First-principles data

- RbLiWO4 (Cc): r2SCAN with spin–orbit coupling band gap Eg including spin-orbit coupling (r2SCAN) 5.49 eV
- NiPd6Ti2 (Fmmm, no. 69): DFT-r2SCAN C11 235 GPa, C12 163 GPa, C13 145 GPa, C22 230 GPa, C23 142 GPa, C33 241 GPa
- AgCrS2 (P6_3/mmc, no. 194): DFT-r2SCAN mean-field ordering temperature 121 K, Weiss temperature θW 92 K, bandwidth of the spin-wave dispersion 36 meV, maximum spin wave speed c_max 2.8 km s⁻¹; vs measured: AgCrS2 (R3m): Curie-Weiss temperature -55 K
- BaRhS2 (Cmcm, no. 63): r2SCAN+rVV10 volume per atom 24 Å3/atom